Simulation summary

| formula | space group | case | functional | remark | volume [Å³/atom] | measured |
|---|---|---|---|---|---|---|
| L12 Ag3Au | - | - | DFT (PBE) | - | 17.9 | - |
| α-BeI2 | - | - | rev-vdW-DF2 | - | 34.1 | volume 34.29 Å³/atom (diffraction) |
| ordered Ge1.5Si1.5N4 | Pm, no. 6 | - | DFT (PBEsol) | - | 11.5 | - |
| inverse spinel SnCo2O4 | Imma, no. 74 | - | PBE+U | - | 12.0 | - |
| gamma-Ge3N4 | - | uniaxially strained by -1.5% along [001] | PET-OMAD-S (machine-learned potential) | - | 9.9 | - |
| Li3Zn | Fm-3m | - | MACE-MPA-0 (machine-learned potential) | - | 16.7 | - |
| Al3As2Sb | P3m1, no. 156 | - | DFT (PBEsol) | doubtful | 25.0 | - |
| Ba2CaMoO6 | I4/m | - | DFT-LDA | - | 14.1 | Ba2CaMoO6 (Fm-3m): volume 14.71 Å³/atom (diffraction) |
| InZr2C MAX phase | P6_3/mmc, no. 194 | (0001) biaxial strain, ε = -1.5% | r2SCAN meta-GGA | - | 18.0 | - |
| ordered Ta0.25Nb0.75P | C2, no. 5 | uniaxially strained by +2% along [100] | PET-OMAD-S (machine-learned potential) | - | 15.7 | - |
| ordered Ga0.5Al0.5As | P3m1, no. 156 | under 2 GPa pressure | GFN1-xTB (tight binding) | - | 22.1 | - |
| L12 AgCu3 | Pm-3m, no. 221 | (001) biaxial strain, ε = +2% | r2SCAN meta-GGA | - | 13.1 | - |
| rock-salt BaTe | Fm-3m | - | r2SCAN meta-GGA | - | 44.3 | volume 42.62 Å³/atom (diffraction) |
| Ni3Cu | Pm-3m, no. 221 | - | MACE-MPA-0 (machine-learned potential) | - | 11.2 | - |
| cinnabar HgTe | - | - | DFT (PBEsol) | - | 29.1 | HgTe (F-43m): volume 33.50 Å³/atom (diffraction) |
| Ba2TiPbO6 | P4/mmm | - | SevenNet-l3i5 (machine-learned potential) | - | 14.8 | - |
| Bi3SbTe6 | Pm, no. 6 | (001) biaxial strain, ε = +4.5% | MACE-MPA-0+D3(BJ) (machine-learned potential) | - | 34.2 | - |
| Ba2ZrTiO6 | Pmm2 | - | PET-OMat-S (machine-learned potential) | - | 14.4 | - |
| ordered Ta0.5Nb0.5N | P-6, no. 174 | - | DFT (PBE) | - | 11.5 | - |
| NiFe2Si | F-43m, no. 216 | - | PET-OMat-S (machine-learned potential) | - | 11.2 | - |
| B2 AlNi | Pm-3m, no. 221 | (111) biaxial strain, ε = +0.75% | DFT (PBEsol) | - | 11.8 | unstrained AlNi (Pm-3m): volume 11.96 Å³/atom (diffraction) |
| BiBaLiTeO6 | F-43m, no. 216 | - | DFT (PBE) | - | 13.1 | - |
| ZnO | - | under 5 GPa pressure | rigid-ion Morse (force field) | - | 11.3 | ZnO (P63mc) at ambient pressure: volume 11.90 Å³/atom (293 K, diffraction) |
| Ti2N2O | Cmc21 | - | DFT (PBEsol) | - | 16.2 | - |
| NbLiS2 | P-6m2, no. 187 | (0001) biaxial strain, ε = -0.5% | DFT (PBEsol) | - | 15.5 | unstrained NbLiS2 (P63/mmc): volume 15.49 Å³/atom (diffraction) |
| ordered KCl0.8I0.2 | R-3m, no. 166 | under 2 GPa pressure | DFT (PBEsol) | - | 29.8 | - |
| HgZnSSe | R3m | at 1 GPa | optB88-vdW | - | 24.1 | - |
| PdPtTe4 | P2/m, no. 10 | (001) biaxial strain, ε = -1% | PET-MAD-S 1.6 (machine-learned potential) | - | 25.5 | - |
| CaAgGaSb2 | P3m1 | -1% biaxial strain in the (0001) plane | MACE-MPA-0 (machine-learned potential) | - | 27.6 | - |
| ordered GaSe0.5S0.5 | Pmn2_1, no. 31 | - | DFT (PBE) | - | 25.5 | - |
| Sn6Cu5Au | C2/m, no. 12 | (010) biaxial strain, ε = -3% | DFT (PBE) | - | 19.5 | - |
| GaInAsSb | Pmm2, no. 25 | - | BLYP | - | 32.1 | - |